Calculated properties

Task: estimate the DFT-PBEsol result for ZnPbBi2 (P4/mmm).
Answer: energy of formation 0.13 eV per atom

Q: What does DFT-HSE06 give for CaMgCu2 (P4/mmm)?
A: The calculated band gap is 0.00 eV.

Q: What does DFT-PBEsol give for Mg2CoCd3 (R-3m)?
A: The density is 6.542 g/cm³, the mean distance to the nearest neighbour is 2.793 Å, the lattice constant a is 5.524 Å, the lattice constant c is 12.82 Å and the mean distance from Cd to its 6 nearest neighbours is 2.730 Å.

Task: estimate the DFT-PBEsol result for Sc3PS2 (Immm).
Answer: volume 17.5 Å³ per atom

Q: What does DFT-r2SCAN give for VMo2Si3C6 (P3m1)?
A: The lattice constant a is 3.106 Å, the lattice constant c is 16.31 Å, the density is 4.864 g/cm³, the mean distance to the nearest neighbour is 1.916 Å and the mean distance from Mo to its 4 nearest neighbours is 2.044 Å.

Q: What does PBEsol+D3(BJ) give for AgCuAuI4 (I-4) (remark: doubtful: it includes the strain energy of another functional's geometry)?
A: The energy of formation is -0.32 eV per atom.

Q: What does HSE12 give for dichromium carbide (I4/mcm)?
A: The volume is 8.6 Å³ per atom.

Task: estimate the rev-vdW-DF2 result for GeSeS (P21/c) (2 + 2 superlattice).
Answer: volume 25.9 Å³ per atom

Task: estimate the DFT-HSE06 result for delafossite AgScO2 (R-3m).
Answer: calculated band gap 3.54 eV
When AgScO2 (R-3m) is measured, the optical gap is 3.8 eV (powder, diffuse reflectance).

Q: What does SevenNet-l3i5 (machine-learned potential) give for CaRu2SiGe (I4mm)?
A: The shear modulus (Hill average) is 45.06 GPa, the Young's modulus (Hill average) is 119.8 GPa, the elastic constant C11 is 196.2 GPa, the elastic constant C12 is 84.32 GPa, the elastic constant C13 is 82.61 GPa and the elastic constant C33 is 161.6 GPa.

Q: What does DFT-PBEsol give for LaAg2In2 (I4/mmm)?
A: The volume is 23.9 Å³ per atom.

Task: estimate the DFT-r2SCAN result for AuCu2 (Cmcm).
Answer: energy of formation -0.05 eV per atom

Task: estimate the DFT-PBEsol result for CaMgGeSiN4 (I-4) (1 + 1 superlattice) (remark: doubtful).
Answer: hole mass (harmonic mean over directions) 0.715 m_e

Task: estimate the SCAN+rVV10 result for orthorhombic lanthanum orthotantalate (remark: doubtful: it includes the strain energy of another functional's geometry).
Answer: energy of formation -3.60 eV per atom

Task: estimate the HSEsol result for BaAg2ZnGe (Imm2).
Answer: density of states within about 0.4 eV of the Fermi level 0.287 states/eV per atom

Task: estimate the optB88-vdW result for SbRh3 (Pm-3m) (remark: doubtful: the average over energy may be far from the value at the Fermi level itself, and can even change the other way).
Answer: density of states within about 0.4 eV of the Fermi level 0.749 states/eV per atom

Q: What does WC give for SbTeSe (C2/m) (remark: doubtful: the gap is so narrow that the bands may be inverted)?
A: The hole mass (harmonic mean over directions) is 0.461 m_e.

Task: estimate the DFT (LDA) result for Pt4CoNi (P4/nmm) (2 + 2 superlattice).
Answer: volume 13.3 Å³ per atom

Q: What does DFT-r2SCAN give for Cr2B3 (Cmcm) (remark: doubtful: it includes the strain energy of another functional's geometry)?
A: The energy of formation is -0.31 eV per atom.

Task: estimate the PET-OMat-S (machine-learned potential) result for MgZnSi (Pmmn) (2 + 2 superlattice).
Answer: bulk modulus 58 GPa

Q: What does WC give for Ti3Sb (Cmcm)?
A: The density of states within about 0.4 eV of the Fermi level is 1.114 states/eV per atom.

Task: estimate the DFT-r2SCAN result for AlGaSe3 (Pmm2) (1 + 1 superlattice).
Answer: volume 25.3 Å³ per atom

Task: estimate the PBEsol0 result for LaAuO3 (Ama2).
Answer: median energy of the optical transitions 9.075 eV

Task: estimate the PET-OMat-S (machine-learned potential) result for LaYC4 (P4/mmm) (1 + 1 superlattice).
Answer: volume 15.6 Å³ per atom

Task: estimate the DFT-PBEsol result for HP3-silicon(IV) sulfide.
Answer: energy of formation -0.67 eV per atom
Experiment gives SiS2 (Ibam) a formation enthalpy of -250.6 kJ/mol (298 K).

Q: What does PET-OMat-S (machine-learned potential) give for NaLiPbGeCl6 (R3)?
A: The energy of formation is -1.48 eV per atom.

Task: estimate the DFT-r2SCAN result for Y2N (P63mc).
Answer: volume 21.1 Å³ per atom

Q: What does PET-OMAD-S (machine-learned potential) give for Zr2TeSe (P21/c) (2 + 2 superlattice)?
A: The energy of formation is -1.13 eV per atom.

Q: What does PET-OMat-S (machine-learned potential) give for Rb2SrCaAs2 (P-4m2)?
A: The shear modulus (Hill average) is 9.10 GPa, the Young's modulus (Hill average) is 23.52 GPa, the elastic constant C11 is 36.88 GPa, the elastic constant C12 is 5.95 GPa, the elastic constant C13 is 13.16 GPa and the elastic constant C33 is 31.87 GPa.

Q: What does HSEsol give for Ru2P2SeS (P-1) (4 + 4 superlattice)?
A: The calculated band gap is 1.06 eV.

Q: What does DFT-PBEsol give for L12 TaCo3 (Pm-3m)?
A: The volume is 11.5 Å³ per atom.
In experiments on it, the volume is 12.36 Å³/atom (diffraction).

Q: What does DFT-r2SCAN give for Cr2CN (C2/m) (2 + 2 superlattice)?
A: The energy of formation is -0.21 eV per atom.